F6 Tl2 Zr1 [P-3m1, trigonal], external pressure of 7.5 GPa
functional: GGA-PBEsol
remark: without LO-TO splitting
highest optical phonon frequency at Γ: 592 cm-1

Fe1 Ni1 Pt2 [P4/mmm, tetragonal], -1.5% axial strain in the [001] direction
functional: GGA-PBEsol
remark: without LO-TO splitting
highest optical phonon frequency at Γ: 240 cm-1

Sn3GeTe4 [R3m]
functional: PET-MAD-S 1.6 (machine-learned potential)
maximum phonon frequency at Γ (simulation cell): 133.4 cm-1
mixing energy relative to GeTe and SnTe in the R3m structure: 11.39 meV atom⁻¹

As1 Ni5 Si1 [P4/mmm, tetragonal], +1% axial strain in the [001] direction
functional: PET-OMat-S (machine-learned potential)
remark: without LO-TO splitting
highest optical phonon frequency at Γ: 315 cm-1

FrK3I4 [Cmmm]
functional: r2SCAN+D3(BJ)-ATM
calculated electronic band gap: 4.3 eV

Mo2Co3Ni [P-6m2]
functional: HSE
remark: doubtful
V/N: 13 A^3/atom

potassium azide [R-3m, rhombohedral]
functional: SCAN0
calculated electronic band gap: 6.4 eV

Pb3SnSe4 [R-3m], -3% biaxial strain in the (0001) plane
functional: HISS
total energy per atom referenced to zero strain: 14.25 meV atom⁻¹
average in-plane normal stress (+ tensile, − compressive): -2.564 GPa

rock-salt strontium oxide [Fm-3m, cubic]
functional: LDA (VWN)
calculated electronic band gap: 3.2 eV
lab value: band gap 5.7 eV

Cd1 S3 Sr2 [Immm, orthorhombic]
functional: r2SCAN+D3(BJ)
remark: without LO-TO splitting
highest optical phonon frequency at Γ: 265 cm-1

Ag1 Ba1 Ga1 Mg2 [I4mm, tetragonal], with the lattice vectors of BaMg2InGa
functional: r²SCAN
⟨d_NN⟩: 2.985 angstrom
average of the 5 shortest interatomic distances from the Ag site: 2.922 angstrom

Hf2Zr4B3C [C2]
functional: TM
density of states within about 0.2 eV of the Fermi energy: 0.562 states/eV per atom

tantalum disulfide [P-3m1, trigonal], with the lattice vectors of TaSe2
functional: HSE06+D3(BJ)
calculated electronic band gap: 0.0 eV

Ca1 Ge1 In4 O8 [R3m, rhombohedral]
functional: GGA-PBEsol
remark: without LO-TO splitting
highest optical phonon frequency at Γ: 640 cm-1

Ir1 P1 Te1 [Pmn2_1, orthorhombic]
functional: PET-OMat-S+D3(BJ) (machine-learned potential)
V/N: 19 A^3/atom

Lu2 Nb1 Se8 Ta1 [C2, monoclinic]
functional: PET-OMat-S (machine-learned potential)
G_Hill: 25.19 GPa
Young's modulus (Voigt–Reuss–Hill average): 66.18 GPa
maximum phonon frequency at Γ (simulation cell): 264.6 cm-1
mixing energy relative to LuNbSe4 and LuTaSe4 in the C2/c structure: 0.346 meV atom⁻¹
ν_H: 0.313
speed of sound (longitudinal, polycrystalline): 3.612 km s⁻¹

rock-salt magnesium oxide
functional: HSE
calculated direct band gap: 6.630 eV
lab value: band gap 7.8 eV (magnesia)

Hf1 Mo1 Sn1 [I4/mmm, tetragonal]
functional: PET-MAD-S 1.6 (machine-learned potential)
remark: doubtful: the cell is unstable against strain in DFT
G_Hill: 30.03 GPa
Young's modulus (Voigt–Reuss–Hill average): 82.89 GPa
elastic modulus C11: 111.5 GPa
elastic modulus C12: 99.37 GPa
elastic modulus C13: 114.4 GPa
elastic modulus C33: 251.2 GPa

Al1 Ir1 Ru1 Ta1 [Pmmm, orthorhombic]
functional: GGA-PBEsol
remark: without LO-TO splitting
highest optical phonon frequency at Γ: 315 cm-1

Nb1 Se6 Sn3 Ta2 [P-62m, hexagonal]
functional: GGA-PBEsol
V/N: 23 A^3/atom

MgYAlPb2 [P3m1]
functional: HSE03
calculated electronic band gap: 0.0 eV

MgLaCu [P4/nmm]
functional: optB88-vdW
V/N: 24 A^3/atom

Mg1 Pd2 Zn3 [P6/mmm, hexagonal]
functional: OFR2
calculated electronic band gap: 0.0 eV

Ga2 Ge1 Mg1 N4 [Pmm2, orthorhombic]
functional: GGA-PBEsol
remark: without LO-TO splitting
highest optical phonon frequency at Γ: 755 cm-1

Ag3 Au1 Se2 [R32, rhombohedral]
functional: vdW-DF3-opt2
electron effective mass: 0.37 m0

Ba1 F1 Se2 Y1 [P4/mmm, tetragonal], -3% (001) biaxial strain, out-of-plane dimension fixed
functional: r²SCAN
total energy per atom referenced to zero strain: 25.94 meV atom⁻¹
average in-plane normal stress (+ tensile, − compressive): -5.495 GPa

Sr2FeTaO6 [Fm-3m]
functional: SCAN
remark: not the ground state
largest on-site spin moment: 4.156 μ_B

Ag3 F1 H2 [I4/mmm, tetragonal]
functional: GGA-PBEsol
min. optical phonon freq. at Γ (imag. as negative): -336.4 cm-1

Mg2 Sc2 Zr1 [I4/mmm, tetragonal]
functional: GGA-PBEsol
elastic modulus C33: 77.35 GPa
elastic modulus C44: 56.92 GPa
Drude plasma energy ħω_p averaged over directions: 3.464 eV
Drude ħω_p (ab-plane component): 3.929 eV
ħω_p,c: 2.264 eV
bulk resistivity × MFP, directional mean: 15.18 10⁻¹⁶ Ω m²

zinc-blende indium phosphide
functional: r²SCAN
V/N: 26 A^3/atom
lab value: volume 25.27 Å³/atom (diffraction)

BaMgCu2V2O8 [P-3]
functional: DFT-LDA
V/N: 12 A^3/atom

AgRh2Si [P4/mmm]
functional: GGA-PBEsol
remark: without LO-TO splitting
highest optical phonon frequency at Γ: 373 cm-1